{"formula": "Ge2 O7 Sr3", "sg": "P21/m", "xc": "r²SCAN+rVV10", "cell volume per atom [Å^3/atom]": 15.6}
{"formula": "TaPd12In3", "sg": "P4/mmm", "case": "(001) surface", "xc": "the study of adsorption in BEEF-vdW (on RPBE's structures)", "BEEF-vdW error estimate for E_ads(H) [eV]": 0.13, "BEEF-vdW error estimate for E_ads(S) [eV]": 0.21, "Bayesian error estimate (BEEF-vdW) for the difference in hydrogen and sulfur adsorption energies [eV]": 0.13}
{"formula": "Ge5TeSe4", "sg": "C2/m", "case": "(11-1) surface", "xc": "r²SCAN+rVV10", "remark": "perhaps lowered by a distortion", "γ_surf [J m⁻²]": 0.35}
{"formula": "O6 Ta2 Zn1", "sg": "Imm2", "xc": "DFT-HSE06", "cell volume per atom [Å^3/atom]": 12.1, "lab value": "O6 Ta2 Zn1 (Pbcn): volume 11.32 Å³/atom (diffraction)"}
{"formula": "chalcopyrite ZnSnP2", "sg": "I-42d", "case": "(110) surface", "xc": "the study of adsorption in HSE06 (starting from r²SCAN's structures)", "CO adsorption energy (HSE06) [eV]": -0.51}
{"formula": "Li1 Pd7 (111) surface", "sg": "Fm-3m", "xc": "DFT-r2SCAN", "remark": "on the LiPd3 side of (111), next to Pd", "Ea(CH4* dissociation, r2SCAN) [eV]": 0.77, "r2SCAN CH4(g) dissociative chemisorption barrier [eV]": 0.642, "r2SCAN dissociative adsorption energy of CH4 (adjacent fragments) [eV]": 0.07, "ETS for CH4 dissociation in r2SCAN [eV]": 0.64}
{"formula": "Al1 Ge1 Se1", "sg": "R-3m", "xc": "r²SCAN+rVV10, for its lowest face", "γs [J m⁻²]": 0.12, "ionisation potential (IP) of the facet [eV]": 4.56}
{"formula": "MnFe6Co5", "sg": "Cmmm", "case": "interstitial Cl", "xc": "DFT-r2SCAN", "remark": "with the framework broken", "binding energy Eb of one inserted Cl atom [eV]": -4.70}
{"formula": "Cd1 In1 Sb1 Te1", "sg": "R3m", "xc": "a search for surface states (r²SCAN+rVV10)", "remark": "may differ on a face or cut of like energy; a narrow gap among heavy atoms, without spin-orbit coupling", "computed in-gap extent of unoccupied surface states below the bulk CBM [eV]": 0.00, "computed energy by which filled surface states extend into the bandgap [eV]": 0.01, "computed energy range of the band gap covered by surface states [eV]": 0.01}
{"formula": "Y2Se5O13", "sg": "P-1", "xc": "r²SCAN+rVV10", "cell volume per atom [Å^3/atom]": 14.4}
{"formula": "ordered Mg0.5Hg0.25Cd0.25S", "sg": "I-42m", "xc": "DFT-r2SCAN", "hydrogenic donor ionization energy ED [meV]": 39.3, "hydrogenic donor radius [Å]": 19.7, "static permittivity εs in the screened Coulomb potential of a point charge": 9.3}
{"formula": "Ga2 Mg1 Zr2 (211) surface", "sg": "P4/mbm", "xc": "DFT-r2SCAN", "work function [eV]": 4.05}
{"formula": "cubic perovskite BaMoO3", "sg": "Pm-3m", "xc": "DFT-r2SCAN", "total magnetic moment per atom [Bohr magnetons per atom]": 0.00}
{"formula": "Cu1 Sb1 Te1", "sg": "C2/m", "xc": "RPBE", "remark": "on (100)", "double-layer capacitance (RPBE) [μF/cm²]": 10.9, "zero-charge potential calculated with the RPBE functional [V]": -0.91}
{"formula": "O48 P16 Ru1 Sn3 Zn4", "sg": "P1", "xc": "DFT-HSE06", "computed bandgap [eV]": 3.96}
{"formula": "Bi16 Ni1 O48 Y15", "sg": "P1", "xc": "DFT-HSE06", "computed bandgap [eV]": 1.50}
{"formula": "F2 In1 Mg4 Na3 O22 Si8", "sg": "P1", "xc": "DFT-r2SCAN", "E_form [eV per atom]": -2.96}
{"formula": "B3 Mo1 (10-12) surface", "sg": "R-3m", "xc": "DFT-r2SCAN", "work function [eV]": 5.07}
{"formula": "Cu10 Sn3", "sg": "P63/m", "xc": "DFT-PBEsol", "cell volume per atom [Å^3/atom]": 13.7, "lab value": "volume 14.02 Å³/atom (diffraction)"}
{"formula": "Ba3 In1 N1", "sg": "P4/mbm", "xc": "DFT-r2SCAN", "maximum magnetic moment on an individual atom [μB]": 0.63, "spontaneous magnetization [T]": 0.00, "modulus of the electron spin polarization P(EF) [%]": 0.00, "energy by which FM order is favored over the best competing order [meV per magnetic atom]": -26}
{"formula": "Al1 Ge3 Hf2 (113) surface", "sg": "Amm2", "case": "slab: large", "xc": "DFT-r2SCAN", "r2SCAN-calculated fluorine adsorption energy ΔE_F [eV]": -2.175}
{"formula": "K2CaWO2(PO4)2", "sg": "C2", "xc": "DFT-r2SCAN", "total magnetic moment per atom [Bohr magnetons per atom]": 0.00}
{"formula": "Be1 Cd3 Se4", "sg": "I-42m", "xc": "DFT-HSE06", "computed bandgap [eV]": 2.03}
{"formula": "Ir19 P12 Y5", "sg": "P-62m", "xc": "DFT-r2SCAN", "B0 [GPa]": 227}